According to DFT (LDA), rhombohedral CeB3C3 in R3m has a net spin moment of 0.00 Bohr magnetons per atom.
According to WC, orthorhombic FeCoPtNi in Pmmm ((001) in-plane biaxial strain of +1.5%) has a net spin moment of 1.42 Bohr magnetons per atom. Experimentally, unstrained Fe0.25Co0.25Ni0.25Pt0.25 (alloy, Fm-3m) has a saturation moment per atom of 1.456 μB (50 K, isothermal magnetization curve).